DFT-r2SCAN run on VNi7 in I4/mmm finished: cell volume per atom = 10.6 Å^3/atom
r2SCAN+D3(BJ) run on Sn₂O₃H₂ in R3̄, no. 148 finished: cell volume per atom = 13.0 Å^3/atom
DFT-PBEsol run on cobalt selenide (CoSe₂) in C2/m, no. 12, 9 GPa finished: cell volume per atom = 15.4 Å^3/atom [measured: CoSe2 (Pa-3) at ambient pressure: volume = 16.76 Å³/atom (diffraction)]
DFT-PBEsol run on WAlO4 in Immm, at 20 GPa (remark: doubtful: the cells may differ in a second way, such as a distortion that only some of them made, so their differences needn't come from the stated change) finished: cell volume per atom = 9.4 Å^3/atom [measured: WAlO4 (C2/m) at ambient pressure: volume = 9.78 Å³/atom (diffraction)]
MACE-MPA-0 (machine-learned potential) run on Fe2Pt7 in P-31m, +1.5% uniaxial strain along [0001] finished: cell volume per atom = 15.1 Å^3/atom
DFT-r2SCAN run on potassium lead chloride (K₂PbCl₄) in C2/m, no. 12, (001) plane strained biaxially by +0.8% finished: cell volume per atom = 31.6 Å^3/atom
DFT-PBEsol run on In₄GaP₃As₂ in Imm2, no. 44, (001) plane strained biaxially by +1% finished: cell volume per atom = 25.5 Å^3/atom
DFT-r2SCAN run on MgZnLa₂In₂ intermetallic in C2/m, no. 12 finished: cell volume per atom = 27.7 Å^3/atom
MACE-MPA-0 (machine-learned potential) run on lead titanium selenide (PbTiSe₃) in Amm2, no. 38 finished: cell volume per atom = 27.6 Å^3/atom
OFR2 run on TiV₅ intermetallic in P3̄m1, no. 164 finished: cell volume per atom = 13.7 Å^3/atom
DFT-PBEsol run on Ti₈P₂Sb₅As in Fmm2, no. 42 finished: cell volume per atom = 19.3 Å^3/atom
rev-vdW-DF2 run on Al₂SSe₂ in P3̄m1, no. 164 finished: cell volume per atom = 20.9 Å^3/atom